Calculated properties

Pb5Si4C3 (space group Pm), at 2 GPa | r²SCAN | DOS within ~0.4 eV of E_F: 0.232 states/eV per atom
Pb2ZrSnO6 (space group No. 6), +0.75% biaxial strain in the (001) plane | PBEsol | ΔE vs. the undeformed cell: 0.974 meV atom⁻¹ | avg. in-plane stress (+ = tension): 1.725 GPa
SeO3 (space group Cmcm) | r2SCAN+D3(BJ) | calculated minimum direct band gap: 2.562 eV
Cd3ZnSSe3 (space group No. 156), +0.75% uniaxial strain along [1-100] | r²SCAN | cell volume per atom: 27 Å3/atom
C3H6N8O (space group No. 14), at 4 GPa | rVV10 | cell volume per atom: 8 Å3/atom; vs measured: C3H6N8O (P21/c) at ambient pressure: volume 9.62 Å³/atom (116 K, diffraction)
dimanganese nitride (space group No. 58), +1% biaxial strain in the (001) plane | PET-OMat-S (machine-learned potential) | ΔE vs. the undeformed cell: 1.940 meV atom⁻¹ | avg. in-plane stress (+ = tension): 3.036 GPa
ZrIr3Ge4 (space group No. 6) | r²SCAN | density ρ: 11.84 g cm⁻³ | average nearest-neighbor distance: 2.507 Å | cell parameter a: 5.705 Å | lattice parameter b: 3.820 Å | lattice parameter c: 6.170 Å | ∠(a, c) of the conventional cell: 90.33 degrees
zinc metavanadate (space group No. 5), -3% uniaxial strain along [100] | PBEsol | cell volume per atom: 12 Å3/atom; vs measured: unstrained ZnV2O6 (C2): volume 11.07 Å³/atom (diffraction)
As2TeSeBr2 (space group Pm) | r2SCAN+rVV10 | cell volume per atom: 28 Å3/atom
HfFePd6 (space group No. 123), -2.4% biaxial strain in the (001) plane | r2SCAN+rVV10 | calculated electronic band gap: 0.0 eV
NaCuMnSe2 (space group No. 8), +0.8% biaxial strain in the (001) plane | HSE06 | maximum local spin moment: 4.394 μ_B
carbon dioxide (space group No. 136), at 3 GPa | rVV10 | calculated minimum direct band gap: 7.051 eV
Pb3HgTe4 (space group No. 123) | r²SCAN | reflectance (589 nm): 58.42 % | Im(ñ) at 589 nm: 3.533 | refractive index at 193 nm: 1.398 | Im(ñ) at 193 nm: 1.290
Mg3Pb4S7 (space group No. 166) | HSE06 | calculated electronic band gap: 0.4 eV
Cd5ZnS3Se3 (space group No. 156) | PBEsol+D3(BJ) | directionally averaged hole effective mass (harmonic mean): 0.217 m_e
CsRbLa2O4 (space group P-6m2), -3% uniaxial strain along [1-100] | r²SCAN | strong optical absorption onset E_onset at 10 μm⁻¹: 4.670 eV | reflectance (589 nm): 11.20 % | refractive index at 589 nm: 2.006 | Im(ñ) at 589 nm: 0.000 | refractive index at 193 nm: 2.283 | Im(ñ) at 193 nm: 0.852